Computed values

Within r²SCAN, CoGe<sub>2</sub>ScZr (space group C2/m) is found to have a largest on-site spin moment (sphere-integrated) of 0.99 Bohr magnetons.

In the lab, Ge6Mn6Y (P6/mmm) shows an ordered moment of 1.98 μB (for Mn, 2 K, neutron diffraction). Within r²SCAN, Ge<sub>6</sub>Mn<sub>6</sub>Y (space group P6/mmm) is found to have a largest on-site spin moment (sphere-integrated) of 2.46 Bohr magnetons and a stabilization energy of the best altermagnetic state over the best competing magnetic state of -172 meV per magnetic atom.

Within r²SCAN, Hf<sub>4</sub>MnN<sub>2</sub> (space group Cmcm) is found to have a largest on-site spin moment (sphere-integrated) of 2.45 Bohr magnetons.

Ce2Ni7P4 (space group Pmn21) was studied in r²SCAN, where its largest on-site spin moment (sphere-integrated) equals 0.59 Bohr magnetons, its average spin splitting within 1 eV below the valence band maximum equals 0.010 eV, its mean spin splitting ⟨ΔE<sub>s</sub>⟩ of the empty bands (lowest 1 eV) equals 0.008 eV, its maximum current spin polarization equals 6 % and its stabilization energy of the best altermagnetic state over the best competing magnetic state equals 1.2 meV per magnetic atom.